Computed values

With vdW-DF, we obtain for V2WTa (space group No. 225) a density of states within about 0.2 eV of the Fermi level of 1.360 states/eV per atom, a mean Fermi velocity of 4.469 10⁵ m/s, a shear modulus (Hill average) of 49.95 GPa, a Young's modulus (Hill average) of 138.9 GPa, an elastic constant C11 of 300.3 GPa and an elastic constant C12 of 165.7 GPa.

With PW91, we obtain for Hf2TiNbN4 (space group No. 47) ((100) biaxial strain, ε = +2%) a density of states within about 0.2 eV of the Fermi level of 0.407 states/eV per atom.

With vdW-DF2, we obtain for YTiO3 (space group No. 194) a density of states within about 0.2 eV of the Fermi level of 0.531 states/eV per atom, a spin polarisation near the Fermi level of 51.06 % and a largest spin moment on one atom of 0.199 μB. Experiment gives YTiO3 (Pnma) an ordered moment of 0.77 μB (powder, for Ti, low temperature, neutron diffraction).

Calculations on selenium (space group No. 12) (at 1.5 GPa) with PBEsol+D3(BJ) (remark: doubtful) yield a density of states within about 0.2 eV of the Fermi level of 0.143 states/eV per atom.

With rigid-ion Morse (force field), we obtain for Sr3Zr2O7 (space group No. 139) a volume of 15.2 Å³ per atom.

With DFT-r2SCAN, we obtain for Sr4Nb2O9 (space group No. 164) a density of 4.899 g/cm³, a mean distance to the nearest neighbour of 2.124 Å, a lattice constant a of 5.783 Å, a lattice constant c of 7.964 Å and a mean distance from the Sr site to its first shell of neighbours of 2.756 Å.

Calculations on ordered SnS0.5Se1.5 (space group No. 164) ((0001) biaxial strain, ε = -1%) with PBE+D3 yield a hole mass (harmonic mean over directions) of 0.552 m_e, an energy relative to the unstrained cell of 1.911 meV/atom and a mean in-plane stress, positive in tension of -1.195 GPa.

Calculations on Au7Ag3Sn2Bi3 (space group P3m1) (at 3 GPa) with DFT-PBE yield a volume of 22.9 Å³ per atom.

With PBE+D3(BJ), we obtain for Li2GeTeO6 (space group R3) a theoretical band gap of 1.69 eV. In experiments on it, the band gap is 4.65 eV (powder, diffuse reflectance).

With PET-MAD-S 1.6 (machine-learned potential), we obtain for Pb2AuTaO6 (space group Fm-3m) a volume of 13.9 Å³ per atom.

Calculations on boron nitride (space group No. 187) with GFN1-xTB (tight binding) (remark: doubtful) yield a hole mass (harmonic mean over directions) of 1.855 m_e.

With PET-OMat-S (machine-learned potential), we obtain for marcasite-type nickel diarsenide (+2.4% axial strain in the [010] direction) a volume of 16.7 Å³ per atom. Experimentally, unstrained NiAs2 (Pnnm) has a volume of 16.29 Å³/atom (diffraction).

With DFT (LDA), we obtain for VZn2Al (space group No. 123) an elastic constant C13 of 94.90 GPa, an elastic constant C33 of 247.6 GPa, an elastic constant C44 of 108.5 GPa, a Poisson's ratio (Hill average) of 0.235, a longitudinal speed of sound in a polycrystal of 6.398 km/s and a transverse speed of sound in a polycrystal of 3.765 km/s.

Calculations on a nanosheet of molybdenum disulfide with DFT-PBE yield a mean in-plane Young's modulus of the sheet of 125.0 N/m.

With SevenNet-0 (machine-learned potential), we obtain for ordered Sn0.625Ge0.375 (space group No. 215) a volume of 31.8 Å³ per atom.

Calculations on a nanosheet of GeBi2Te4 (+1% equibiaxial in-plane strain) with DFT-PBE (remark: doubtful: the gap is so narrow that the bands may be inverted) yield a hole mass (harmonic mean over directions) of 0.968 m_e.